DFT results

formula & symmetry & system & functional & remark & result & experimental value \\
\hline
TeSe$_{2}$ & - & substitutional Ta impurity at the Te site in a sheet, 1/16 substitution & r²SCAN-L & - & calculated widest gap near the Fermi level 0.590 eV; calculated gap between filled and empty levels 0.000 eV & - \\
Hf$_{3}$GeCN & P$\bar{3}$m1 & substitutional Si impurity at the Ge site, 1/6 substitution & DFT-HSE06 & - & density of states within about 0.4 eV of the Fermi level 0.249 states/eV per atom & - \\
Pd$_{7}$Te & Fm$\bar{3}$m & - & optB86b-vdW & doubtful: it includes the strain energy of another functional's geometry & formation energy -0.1 eV/atom & - \\
MoNi2Al & P4/mmm & - & DFT-r2SCAN & - & lattice constant a 2.682 Å; lattice constant c 6.830 Å & - \\
TiAuAl & - & (11$\bar{2}$0)-cut slab, thickness of about 11 Å, with substitution of the outermost Al by Sn & rev-vdW-DF2 & - & net magnetic moment 0.1 μB/atom & - \\
Mg$_{4}$NiO$_{5}$ & C2/m & substitutional Fe impurity at the Ni site, 1/5 substitution & MVS & - & net spin moment of the cell 12 μB; largest spin moment on one atom 3.631 μB & - \\
CsHO & Cmc2$_{1}$ & - & DFT-HSE06 & - & calculated band gap 5.3 eV & - \\
MnRuNiAl & F-43m & (110) surface, 8.2 Å film & DFT (LDA) & doubtful: it includes the strain energy of another functional's geometry & surface energy 2.7 J/m2 & - \\
CoCl3 & C2/m & - & r²SCAN+rVV10 & - & lattice constant a 5.721 Å; lattice constant b 9.907 Å; lattice constant c 5.924 Å & - \\
TaSi$_{4}$C$_{5}$ & P3m1 & substitutional Ga impurity at the Ta site, 1/4 substitution & HSE03 & - & density of states within about 0.4 eV of the Fermi level 0.051 states/eV per atom & - \\
In3Te4 & R-3m & B substituting for Te (3-fold site), 1 in 16 & rVV10 & - & substitution energy 3.4 eV & - \\
Hf$_{2}$TaAu & P4/mmm & neutral Au on the Ta site, 32-atom supercell & DFT-PBEsol & doubtful: it relaxed to a cell whose proportions differ from the given one's by over 8% & density of states within about 0.4 eV of the Fermi level 0.944 states/eV per atom & - \\
TiCu2 & Fd-3m & Mn substituting for Cu, 1 in 16 & DFT-r2SCAN & - & lattice constant a 6.889 Å; mean distance from the doped site to its 6 nearest neighbours 2.439 Å; change in volume per atom 0.959 % & - \\
Fe8Co2Pd4CuNi & I4/mmm & - & DFT-r2SCAN & - & density of states within about 0.4 eV of the Fermi level 0.719 states/eV per atom; spin polarisation near the Fermi level -63.58 %; largest spin moment on one atom 2.984 μB & - \\
Mo3PtS4Te4 & R3m & - & MVS & - & density of states within about 0.4 eV of the Fermi level 0.280 states/eV per atom & - \\
Ta$_{7}$V$_{6}$(10$\bar{1}$1) surface & R$\bar{3}$m & film thickness 8.6 Å & HSE12 & doubtful: it includes the strain energy of another functional's geometry & surface energy 3.0 J/m2 & - \\
BaMg$_{2}$Zn$_{2}$Ge$_{2}$ & R$\bar{3}$m & - & DFT-r2SCAN & - & lattice constant a 4.482 Å; lattice constant c 26.31 Å & - \\
Sn3Ge5 & P-43m & - & DFT-r2SCAN & - & lattice constant a 6.020 Å; density 5.475 g/cm³; mean distance to the nearest neighbour 2.559 Å; mean distance from Ge to its 4 nearest neighbours 2.588 Å & - \\
Na$_{2}$PtI$_{6}$ & R$\bar{3}$ & 2D sheet, 2-layer stack & HLE17 & - & electron affinity 6.4 eV & - \\
Rb$_{2}$PdSSe & Cmc2$_{1}$ & neutral missing Rb atom (9-fold site), 30-atom supercell & DFT-HSE06 & doubtful & net spin moment of the cell 1 μB & - \\
digallium pentatelluride & Cmc2$_{1}$ & 2D sheet, layer number N = 1 & rVV10 & - & hole mass (harmonic mean over directions) 0.457 m_e & - \\
cadmium monosulfide(010) surface & Pmmn & film thickness 19.1 Å & DFT-r2SCAN & - & ionization energy 6.2 eV & CdS (P63mc): ionisation energy = 7.26 eV (photoemission) \\
Cd$_{3}$ZnS$_{3}$Se & Pmm2 & - & DFT-HSE06 & - & calculated band gap 2.0 eV & - \\
Ni$_{4}$Zn(110) surface & I4/m & film thickness 7.8 Å & DFT-PBEsol & - & mean distance to the nearest neighbour 2.394 Å; distance between the film's outermost nuclei 6.781 Å; shortest distance between two atoms 2.357 Å & - \\
WNiAl & Cmmm & - & r²SCAN+rVV10 & - & formation energy -0.1 eV/atom & - \\
CaPdAgSi2 & I-4m2 & (100) surface, 8.4 Å film & rMS-RPBEl & doubtful: it includes the strain energy of another functional's geometry & surface energy 1.0 J/m2 & - \\
Rh$_{3}$Pd(100) surface & I4/mmm & film thickness 5.7 Å & DFT-PBEsol & - & density of states within about 0.2 eV of the Fermi level 1.645 states/eV per atom & - \\
Ta$_{3}$W$_{2}$Mo$_{3}$(100) surface & Immm & film thickness 4.8 Å & DFT-HSE06 & doubtful: it includes the strain energy of another functional's geometry & surface energy 3.8 J/m2 & - \\
AgZn$_{2}$BO$_{4}$ & I$\bar{4}$2m & - & DFT (LDA) & - & mean electron effective mass 0.28 m_e & - \\
Cu$_{2}$HfSe$_{3}$ & P2$_{1}$/m & 2D sheet, layer number N = 1 & HLE17 & - & electron affinity 5.6 eV & - \\
Sn3Ge3S4Se8 & - & sheet & r²SCAN+D3(BJ) & doubtful: it includes the strain energy of another functional's geometry & energy of mixing from Sn3S2Se4 and Ge3S2Se4 as such sheets 17.88 meV/atom & - \\
stannous iodide & C2/m & 2D sheet, 2-layer stack & optB88-vdW & - & electron affinity 4.1 eV & - \\